{"compound": "TaMgCaN3(001) surface", "space_group": "P2_1/m, no. 11", "system": "7.7 Å film", "method": "DFT-PBEsol", "surface energy per unit area [J m-2]": 1.80}
{"compound": "PdScP", "space_group": "Pnma, no. 62", "system": "neutral antisite Pd on the Sc sublattice, 24-atom cell, from the pure elements", "method": "DFT (LDA)", "remark": "doubtful: it includes the strain energy of another functional's geometry", "E_f [eV]": 3.43}
{"compound": "A15 W3Si", "space_group": "Pm-3n", "system": "neutral Si vacancy, 32-atom cell, Si-rich", "method": "hybrid DFT (HSE06)", "remark": "doubtful: it includes the strain energy of another functional's geometry", "E_f [eV]": 3.14}
{"compound": "Ag2PdY3(11-20) surface", "space_group": "P-3m1, no. 164", "system": "10.0 Å film", "method": "HSEsol", "electronic density of states near the Fermi level (within about 0.2 eV) [states/eV per atom]": 0.669}
{"compound": "GaZr4Si", "space_group": "I422, no. 97", "system": "neutral Zr vacancy, 24-atom cell, from the pure elements", "method": "PET-OMAD-S (machine-learned potential)", "E_f [eV]": 3.28}
{"compound": "PtCoO2", "space_group": "R-3m", "method": "optB88-vdW", "electronic density of states near the Fermi level (within about 0.4 eV) [states/eV per atom]": 0.260}
{"compound": "In4RuLa", "system": "(001)-oriented film, about 15 Å thick (on the ordered crystal's own axes), with Sn for the outermost In", "method": "DFT (r2SCAN)", "electron work function [eV]": 3.30}
{"compound": "Al2La6O", "space_group": "Fm-3m, no. 225", "system": "neutral antisite La on the Al sublattice, 36-atom cell", "method": "v2-sregTM", "electronic density of states near the Fermi level (within about 0.4 eV) [states/eV per atom]": 1.200}
{"compound": "TaSn2S3Te2Se", "space_group": "Cm", "method": "HSE06+D3(BJ)", "remark": "doubtful: it includes the strain energy of another functional's geometry", "energy of mixing ΔE_mix (reference states: TaSn2S3Se3 and TaSn2S3Te3, both in space group Cm) [meV atom⁻¹]": -8.545}
{"compound": "BiUTe", "space_group": "P4/nmm, no. 129", "system": "neutral antisite U on the Bi sublattice, 24-atom cell", "method": "DFT-PBEsol", "electronic density of states near the Fermi level (within about 0.4 eV) [states/eV per atom]": 2.256, "spin polarization P close to the Fermi level [%]": 70.45, "net spin magnetic moment per cell [μ_B]": 18.86, "highest spin moment of any atom [μ_B]": 2.438}
{"compound": "LaHBr2", "space_group": "P6_3/mmc, no. 194", "system": "2D form, 3 layers", "method": "HSE06+D3", "E_vac − E_VBM [eV]": 7.80}
{"compound": "PtPd8Cu2", "space_group": "C2/m, no. 12", "method": "MACE-MPA-0 (machine-learned potential)", "atomic volume [Å^3/atom]": 14.9}
{"compound": "ordered Hg0.5Zn0.5Se(110) surface", "space_group": "I-42d, no. 122", "system": "8.3 Å film", "method": "DFT (LDA)", "E_vac − E_VBM [eV]": 5.74}
{"compound": "chalcopyrite copper gallium telluride", "system": "Bi atom occupying a Ga lattice site, 1 in 8", "method": "SevenNet-0 (machine-learned potential)", "substitutional energy [eV]": 0.93}
{"compound": "GaAl2AsSb2", "space_group": "I-4m2", "system": "(100) surface, 4.2 Å film", "method": "HISS", "E_vac − E_VBM [eV]": 5.64}
{"compound": "Y2OS2", "space_group": "P21/c", "method": "r2SCAN+rVV10", "atomic volume [Å^3/atom]": 19.1, "observed": "volume 19.20 Å³/atom (293 K, diffraction)"}
{"compound": "Al3NiCo3(11-20) surface", "space_group": "R3m, no. 160", "system": "6.6 Å film", "method": "MEAM (force field)", "surface energy per unit area [J m-2]": 1.54}
{"compound": "AuCsS2", "space_group": "P4/mbm, no. 127", "method": "DFT (LDA)", "θ_D from elastic constants [K]": 175.6}
{"compound": "ordered Cs0.2Rb0.8F(100) surface", "space_group": "C2/m, no. 12", "system": "5.8 Å film", "method": "optPBE-vdW", "calculated energy gap [eV]": 2.96}
{"compound": "TlRbI2", "space_group": "R3m, no. 160", "system": "Hg atom occupying a Tl lattice site, 1 in 7", "method": "DFT (r2SCAN)", "substitutional energy [eV]": 1.78}
{"compound": "Zr5C2N3", "space_group": "I4/mmm", "system": "(110) surface, 4.6 Å film", "method": "DFT-PBEsol", "surface energy per unit area [J m-2]": 1.77}
{"compound": "GaAl5FeY2", "space_group": "I4mm, no. 107", "method": "MACE-MPA-0 (machine-learned potential)", "formation enthalpy [eV/atom]": -0.47}
{"compound": "Ga2NiBa", "space_group": "Cmcm, no. 63", "system": "Fe atom occupying a Ni lattice site, 1 in 8", "method": "r2SCAN+rVV10", "remark": "doubtful: it includes the strain energy of another functional's geometry", "substitutional energy [eV]": 1.18}
{"compound": "SnSi4Ge4C", "space_group": "Cm", "method": "DFT-PBEsol", "formation enthalpy [eV/atom]": 0.20}
{"compound": "V3B2", "space_group": "P4/mbm, no. 127", "system": "Br atom occupying a B lattice site, 1 in 12", "method": "HSE12s", "electronic density of states near the Fermi level (within about 0.4 eV) [states/eV per atom]": 0.254}
{"compound": "Au6CuIn2", "space_group": "P42/mnm", "system": "(001) surface, 8.0 Å film", "method": "DFT-PBEsol", "electron work function [eV]": 4.67}
{"compound": "IrTi4Zr", "space_group": "C2/m, no. 12", "method": "DFT (LDA)", "electronic density of states near the Fermi level (within about 0.2 eV) [states/eV per atom]": 1.203}
{"compound": "Cu2CaS2(11-20) surface", "space_group": "P-3m1, no. 164", "system": "3.8 Å film", "method": "DFT (r2SCAN)", "E_vac − E_VBM [eV]": 4.09}
{"compound": "C15 Mo2Zr", "system": "Nb atom occupying a Zr lattice site, 1 in 8", "method": "OFR2", "remark": "doubtful: it includes the strain energy of another functional's geometry", "substitutional energy [eV]": 0.64}
{"compound": "PdCoP", "space_group": "P4/nmm, no. 129", "system": "Ni atom occupying a Co lattice site, 1 in 8", "method": "DFT (r2SCAN)", "electronic density of states near the Fermi level (within about 0.4 eV) [states/eV per atom]": 0.332}
{"compound": "CuFeO3(0001) surface", "space_group": "R-3, no. 148", "system": "18.2 Å film", "method": "PET-OMat-S+D3(BJ) (machine-learned potential)", "remark": "not the ground state", "surface energy per unit area [J m-2]": 1.06}
{"compound": "Al2In2BAs2P3", "space_group": "Cm, no. 8", "method": "DFT-PBEsol", "atomic volume [Å^3/atom]": 21.0}